- cubic SnS2O6 (space group Pa-3): PBEsol E_form -1.32 eV/atom
- monoclinic Mg5CdO6 (space group C2/m), (001) biaxial strain, ε = -0.75%: HSE06@PBE calculated E_gap 4.63 eV
- rock-salt TiN (space group Fm-3m), at 3 GPa: LDA average volume per atom 9.0 Å3/atom [experimental value: TiN (Fm-3m) at ambient pressure: volume = 9.51 Å³/atom (diffraction)]
- tetragonal La2RhZn (space group P4/mmm): PBE mean density of states in a window of roughly ±0.2 eV centred on EF 0.890 states/eV per atom, ⟨vF⟩ 3.795 10⁵ m/s
- 2H-SiC (space group P63mc), started as wurtzite: MEAM (force field) average volume per atom 10.3 Å3/atom [experimental value: volume = 10.34 Å³/atom (diffraction)]
- cubic CrSe (space group F-43m): r2SCAN (remark: doubtful: it includes the strain energy of another functional's geometry) E_form -0.54 eV/atom
- monoclinic Mn3NiSb3As5 (space group Pm): PET-OMat-S (machine-learned potential) (remark: not the ground state) average volume per atom 17.8 Å3/atom
- orthorhombic Cd5Hg2SeTe6 (space group Imm2): r2SCAN longest Te–neighbour distance in the first coordination sphere 2.849 Å
- CoCuCr4O8 (space group F-43m): MACE-MPA-0 (machine-learned potential) (remark: not the ground state) bulk modulus B 150 GPa
- monoclinic PdNi3Ge4 (space group Pm), [100] axis strained uniaxially by -2%: LDA mean density of states in a window of roughly ±0.2 eV centred on EF 0.328 states/eV per atom
- ScPb2TaO6 (space group Amm2): PBEsol average volume per atom 13.6 Å3/atom
- rhombohedral PdNiSi4 (space group R-3m): PET-OMat-S (machine-learned potential) (remark: doubtful: it relaxed to a cell whose proportions differ from the given one's by over 8%) lowest zone-centre optic mode frequency (negative when imaginary) 60.16 1/cm
- rhombohedral Cd3Hg2S3Se2 (space group R3m), (0001) biaxial strain, ε = -1%: HSE06+D3(BJ) calculated min. direct gap 0.618 eV
- trigonal ordered NbTe1.5Se0.5 (space group P3m1): SevenNet-0 (machine-learned potential) (remark: doubtful: it includes the strain energy of another functional's geometry) E_form -0.55 eV/atom
- Pb2SnTiO6 (space group P4/mmm): PBEsol calculated E_gap 1.82 eV
- rhombohedral GaAlO3 (space group R3): PBE energy relative to the ordered R3c structure 5.346 meV/atom